crystal	space group	system	experiment	functional	remark	result
MgPtAl5	P4/mmm	-	-	LDA	-	density of states within about 0.2 eV of the Fermi level 0.347 states/eV per atom
Mg3Co2Ga	P4/mmm	-	-	r²SCAN	doubtful: it relaxed to a cell whose proportions differ from the given one's by over 8%	density of states within about 0.2 eV of the Fermi level 0.580 states/eV per atom; spin polarisation near the Fermi level -47.66 %; elastic constant C11 -27.22 GPa; elastic constant C12 109.1 GPa; elastic constant C13 35.30 GPa; elastic constant C33 80.05 GPa
SrMgZn5	I-4m2	-	-	HSE	-	density of states within about 0.2 eV of the Fermi level 0.215 states/eV per atom
SiW	P4/nmm	-	-	HSE12s	-	density of states within about 0.2 eV of the Fermi level 0.197 states/eV per atom; mean Fermi velocity 5.658 10⁵ m/s
AuCuCoSn	P3m1	at 10 GPa	-	HSEsol	-	density of states within about 0.2 eV of the Fermi level 0.264 states/eV per atom; mean Fermi velocity 6.610 10⁵ m/s
Al	Fm-3m	-1.2% uniaxial strain along [111]	unstrained Al (Fm-3m): plasma energy 14.8 eV, plasma energy 15.1 eV (Drude plasma energy), plasma energy 12.5 eV (298 K, intraband Drude strength, optical), product of resistivity and mean free path 7.6 10⁻¹⁶ Ω m² (single crystal, by Fuchs' model, residual resistivity against thickness)	r²SCAN	-	density of states within about 0.2 eV of the Fermi level 0.348 states/eV per atom; mean Fermi velocity 15.38 10⁵ m/s; Drude plasma energy (mean over directions) 12.38 eV; Drude plasma energy (in the basal plane) 12.49 eV; Drude plasma energy (along c) 12.18 eV; resistivity times mean free path, ρλ (mean over directions) 5.288 10⁻¹⁶ Ω m²
hcp ruthenium	P6_3/mmc	ε_[11-20] = +3%, uniaxial	-	rSCAN	-	density of states within about 0.2 eV of the Fermi level 0.785 states/eV per atom; mean Fermi velocity 6.621 10⁵ m/s
Sr2Cu	I4/mmm	-	-	LDA	doubtful	density of states within about 0.2 eV of the Fermi level 0.942 states/eV per atom; mean Fermi velocity 3.967 10⁵ m/s
Ta3Mo5	P4mm	-	-	LAK	-	density of states within about 0.2 eV of the Fermi level 0.506 states/eV per atom
Ta5Rh	P4/mmm	-	-	SCAN+rVV10	-	density of states within about 0.2 eV of the Fermi level 0.756 states/eV per atom
Ca3MgO	Pm-3m	keeping the Ba3MgO lattice	-	MS0	-	density of states within about 0.2 eV of the Fermi level 0.458 states/eV per atom
Mo4Si2CN	P-3m1	-	-	r2SCAN-L	-	density of states within about 0.2 eV of the Fermi level 0.822 states/eV per atom